Within GGA-PBEsol, In3Pt2 in #12 is found to have a density of states N(E) averaged over approximately EF ± 0.4 eV of 0.245 states/eV per atom and a max. Γ phonon freq. (computed cell) of 188.8 1/cm. potassium peroxodicarbonate in #167 was studied in SevenNet-l3i5 (machine-learned potential) (remark: without LO-TO splitting), where its top zone-centre optical mode equals 1387 1/cm. WCoCuAl in P4mm was studied in GGA-PBEsol, where its free-carrier plasma energy in the c direction equals 4.567 eV, its product of resistivity and electron mean free path, averaged over directions equals 11.99 10⁻¹⁶ Ω m², its basal-plane ρλ equals 12.49 10⁻¹⁶ Ω m², its ρ × λ parallel to the c axis equals 11.09 10⁻¹⁶ Ω m², its polycrystalline Poisson's ratio ν (Hill average) equals 0.314 and its vL (polycrystal) equals 5.556 km s⁻¹. K3Ag3Sb2 in #166 was studied in HSE, where its calculated energy band gap equals 1.77 eV. Pb2HgZnTe4 in #25 was studied in HSE, where its crystal density equals 6.261 g/cm^3, its average nearest-neighbour interatomic distance equals 2.845 Å, its unit-cell parameter a equals 4.695 Å, its b equals 9.386 Å, its unit cell dimension c equals 7.166 Å and its mean bond length between the Pb site and its 4 nearest neighbours equals 3.141 Å. Tl3TaS4 in I-43m was studied in LDA, where its formation enthalpy equals -0.77 eV per atom. In3AlAs2Bi2 in #42 was studied in PET-OMAD-S (machine-learned potential), where its V/N equals 31.2 Å^3/atom. Ti2PtCuAl2 in P-6m2 was studied in GGA-PBEsol, where its C33 equals 199.9 GPa, its C44 equals 45.09 GPa, its ħω_p (directional average) equals 4.070 eV, its ħω_p,ab equals 2.481 eV, its free-carrier plasma energy in the c direction equals 6.115 eV and its product of resistivity and electron mean free path, averaged over directions equals 10.06 10⁻¹⁶ Ω m². MnRh2Al3 in #123 (+3% biaxial strain parallel to (110), zero out-of-plane strain) was studied in HSE (remark: doubtful: the cells may be in different spin or electronic states, so their differences needn't come from the stated change; without LO-TO splitting), where its top zone-centre optical mode equals 370 1/cm. Within PET-MAD-S 1.6 (machine-learned potential), KLiCdO2 in #156 is found to have a lowest zone-center optical phonon frequency (negative if imaginary) of 101.4 1/cm, a direction-averaged lattice contribution to the thermal conductivity at room temperature of 3.396 W m-1 K-1, a lattice contribution to the thermal conductivity normal to the c axis at room temperature of 3.765 W m-1 K-1, a c-axis lattice thermal conductivity at room temperature of 2.659 W m-1 K-1 and a mean κ_lat of the monoisotopic crystal at room temperature of 3.425 W m-1 K-1. Heusler TaRu2Al in Fm-3m was studied in GGA-PBEsol, where its lowest zone-center optical phonon frequency (negative if imaginary) equals 175.2 1/cm. Within GGA-PBEsol, gallium iron oxide in #194 (remark: not the ground state) is found to have a net spin moment of 1.00 μB/atom. Experiment gives FeGaO3 (orthorhombic Pc2_1n, Pna21) a saturation moment per atom of 0.09 μB (ceramic, 5 K, vibrating sample magnetometry). carbon in #227 (uniaxial [111] strain of -2.4%) was studied in GGA-PBEsol (remark: without LO-TO splitting), where its top zone-centre optical mode equals 1378 1/cm. Measurements on unstrained C (diamond, Fd-3m) find a highest zone-centre phonon of 1332.3 cm⁻¹ (Raman). Ir7Zn in #225 was studied in GGA-PBEsol, where its formation enthalpy equals -0.02 eV per atom. Within PET-MAD-S 1.6 (machine-learned potential), ordered Sn0.9Si0.1 in #160 is found to have a lowest zone-center optical phonon frequency (negative if imaginary) of 27.32 1/cm. Within r²SCAN, V2In in #139 is found to have a B0 of 145 GPa. Within AM05, Pb5SSe4 in C2/m is found to have a V/N of 28.0 Å^3/atom. ZnCd2Hg3Te6 in #156 was studied in TASK, where its hole eff. mass (directional harmonic avg.) equals 0.141 m₀. MgZrRu4 in #216 (constrained to the MgZrCo4 lattice) was studied in HSE (remark: without LO-TO splitting), where its top zone-centre optical mode equals 383 1/cm. Within BLYP, FeIr2Al3 in #123 (remark: doubtful: it includes the strain energy of another functional's geometry) is found to have a formation enthalpy of -0.77 eV per atom. Within GGA-PBEsol, NbW2Mo in #225 is found to have a C44 of 107.7 GPa, a ħω_p (directional average) of 7.610 eV, a product of resistivity and electron mean free path, averaged over directions of 7.537 10⁻¹⁶ Ω m², a polycrystalline Poisson's ratio ν (Hill average) of 0.306, a vL (polycrystal) of 5.524 km s⁻¹ and a polycrystalline transverse sound velocity of 2.921 km s⁻¹. Within PET-OMat-S (machine-learned potential), IrCoCuAl in #216 is found to have a lowest zone-center optical phonon frequency (negative if imaginary) of 153.6 1/cm. delafossite CuInO2 in R-3m (+0.75% uniaxial strain along [11-20]) was studied in GGA-PBEsol, where its lowest zone-center optical phonon frequency (negative if imaginary) equals 125.1 1/cm. Ca2CuO2Br in R-3m (on the lattice of Ca2CuO2Cl) was studied in M06, where its calculated minimum direct band gap equals 5.209 eV. Fe2CrCSn in P4/mmm (+3% uniaxial strain along [001]) was studied in GGA-PBEsol, where its calculated energy band gap equals 0.00 eV. GdPd2In in Immm was studied in HISS, where its density of states N(E) averaged over approximately EF ± 0.4 eV equals 0.457 states/eV per atom, its spin polarisation of the electronic states near the Fermi level equals 1.77 % and its highest spin magnetic moment among all atomic sites equals 7.128 μB. Within r²SCAN, CsBrF2 in #166 is found to have a V/N of 23.6 Å^3/atom. Within mBJ, chalcopyrite CuBSe2 (uniaxial [110] strain of -3%) is found to have a calculated energy band gap of 2.08 eV. ZnHg3S3Te in Pmn21 was studied in r2SCAN+SOC, where its V/N equals 26.1 Å^3/atom. Within LDA, La2YScO6 in P-6m2 is found to have an electron effective mass of 0.53 m₀. Y3PdAl3Ge2 in #189 was studied in MACE-MPA-0 (machine-learned potential), where its C44 equals 65.95 GPa, its polycrystalline Poisson's ratio ν (Hill average) equals 0.266, its vL (polycrystal) equals 5.077 km s⁻¹, its polycrystalline transverse sound velocity equals 2.866 km s⁻¹ and its ΘD (elastic) equals 348.6 K. NbPt3 in Pm-3m (-0.5% biaxial strain in the (001) plane) was studied in HSE, where its calculated energy band gap equals 0.00 eV.